According to MACE-MPA-0 (machine-learned potential), trigonal CrTiMoN₃ (P3m1, No. 156) has an energy of formation of -0.82 eV/atom. At the rSCAN level, wurtzite beryllium oxide (P6₃mc, No. 186) (remark: doubtful: it includes the strain energy of another functional's geometry) shows an energy of formation of -2.96 eV/atom. As measured, it has a formation enthalpy of -609.4 kJ/mol (bromellite, 298.15 K). At the r2SCAN+rVV10 level, trigonal TaTiSe₂Te₂ (P3m1, No. 156) (remark: doubtful: it includes the strain energy of another functional's geometry) shows an energy of formation of -0.80 eV/atom. According to PET-OMat-S (machine-learned potential), orthorhombic ZrNbCN (Pmm2, No. 25) has an energy of formation of -0.67 eV/atom. According to DFT-PBE, Sc2GaN3 (C2/m) has an energy of formation of -1.23 eV/atom. According to DFT-PBEsol, tetragonal Nb₄VN₅ (I4/mmm, No. 139) has an energy of formation of -1.15 eV/atom. According to DFT-PBE, trigonal LiAgCl₂ (P3m1, No. 156) has an energy of formation of -1.16 eV/atom. According to DFT-PBE, tetragonal GaAlSb₂ (P-4m2, No. 115) has an energy of formation of -0.18 eV/atom. According to DFT-PBE, CoFeNi2 (P4mm) has an energy of formation of -0.02 eV/atom. At the MS2 level, WC-type hafnium nitride shows an energy of formation of -1.46 eV/atom. In experiments on HfN (Fm-3m), the formation enthalpy is -373.6 kJ/mol (298.15 K). At the DFT (LDA) level, trigonal platinum diantimonide (PtSb₂) (P-3m1, No. 164) shows an energy of formation of -0.34 eV/atom. When PtSb2 (Pa-3) is measured, the formation enthalpy is -161 kJ/mol (at 298 K, by direct synthesis calorimetry). According to RPBE, MoP (P-6m2) has an energy of formation of -0.64 eV/atom.